When tetragonal Cu1 In1 Si1 Te4 (I-4, no. 82) is calculated with r²SCAN+rVV10, the net spin moment is 0.0 μ_B/atom. When demicheleite-(Cl) (BiSCl) (Pnma) is calculated with rev-vdW-DF2, the formation energy from the elements is -0.8 eV per atom. Experimentally, it has a formation enthalpy of -208 kJ/mol (give or take 0.023, at 298 K, from decomposition pressures). We ran r2SCAN on tetragonal Ge2 O7 Sr3 (I4/mmm, no. 139) (NSP calculation) and found that its formation energy from the elements is -2.6 eV per atom. When TmHg (Pm-3m) is calculated with PBE (remark: 4f moments left out), the net spin moment is 0.0 μ_B/atom. We ran r²SCAN+U on K2FeO4 (Fd-3m) and found that its cell volume per atom is 16 Å3/atom. When trigonal S2 Tl1 Y1 (P-3m1, no. 164) is calculated with r2SCAN, the cell volume per atom is 27 Å3/atom. When monoclinic Co2 K2 O5 (C2/m, no. 12) is calculated with r²SCAN+U, the maximum local magnetic moment is 2.77 μB, the J_s is 0.00 T and the energy gain of the FM state over the most stable alternative spin configuration is -460 meV per magnetic atom. When lepidocrocite (FeO2H) (Cmcm, no. 63) is calculated with r²SCAN+U, the ρ is 4.19 g/cm3 and the energy above the lowest-energy combination of other phases is 60 meV atom⁻¹. Experiment gives it a density of 4.09 g/cm³ (γ, lepidocrocite). When triclinic Au1 F6 Ni1 (P-1, no. 2) is calculated with r²SCAN+U (remark: the magnetic order is undecided), the net spin moment is 0.0 μ_B/atom. When Rb2TiSiO5 (Cm) is calculated with r2SCAN, the calculated band gap E_g is 4.1 eV. We ran PBE on tetragonal Au2 Nb3 (I4/mmm, no. 139) and found that its shear modulus μ is 60 GPa and its tensile modulus is 161 GPa. When trigonal Li2 Mg6 Tm1 (P-31m, no. 162) is calculated with r2SCAN, the cell volume per atom is 23 Å3/atom. We ran r²SCAN+U on orthorhombic Br3 Mn1 Tl1 (Pnma, no. 62) and found that its ρ is 5.61 g/cm3 and its energy above the lowest-energy combination of other phases is 29 meV atom⁻¹. Measurements on it find a density of 5.73 g/cm³ (NH4CdCl3 type, 298 K, pycnometry). When tetragonal As2 Co4 Sc1 (P42/mnm, no. 136) is calculated with r2SCAN, the net spin moment is 0.8 μ_B/atom. We ran r²SCAN+U on Li5Al3V2O10 (P1) and found that its formation energy from the elements is -2.8 eV per atom. When tetragonal Eu2 O1 Rb2 Te2 (I4/mmm, no. 139) is calculated with the Hubbard-I limit (on PBEsol, with multiplets scaled to measurement), the f-ion oxidation state (Hubbard-I) is 2. When YAlSe3 (Pnma) is calculated with r²SCAN+rVV10, the ρ is 4.09 g/cm3, the energy above the lowest-energy combination of other phases is 20 meV atom⁻¹ and the cohesive energy (E_coh) is 4.81 eV per atom. We ran HSE06 on monoclinic As2 Ge1 Li2 (C2/c, no. 15) and found that its calculated minimum direct energy gap is 0.99 eV. We ran G0W0 with the Bethe-Salpeter equation (from r²SCAN) on orthorhombic Be1 C1 O3 (Ama2, no. 40) (remark: estimated for the indirect exciton, with the direct one at 6.97 eV) and found that its calculated optical energy gap from BSE on top of G0W0 is 6.82 eV. When MnTcI2Br4 (C2) is calculated with r²SCAN+U, the formation energy from the elements is -0.7 eV per atom. We ran r2SCAN on orthorhombic Al3 Pt1 (Pnma, no. 62) and found that its formation energy from the elements is -0.7 eV per atom. We ran r²SCAN+rVV10 on LiOH·2H2O (Cm) and found that its ρ is 1.55 g/cm3, its energy above the lowest-energy combination of other phases is 43 meV atom⁻¹ and its cohesive energy (E_coh) is 3.67 eV per atom. We ran r2SCAN on tetragonal Ag2 Ti3 (I4/mmm, no. 139) and found that its formation energy from the elements is 0.0 eV per atom. When monoclinic Al1 Mn4 (P21/m, no. 11) is calculated with r2SCAN, the maximum local magnetic moment is 3.72 μB, the J_s is 0.00 T, the absolute DOS spin polarization at E_F is 0.0 % and the energy gain of the FM state over the most stable alternative spin configuration is -108 meV per magnetic atom.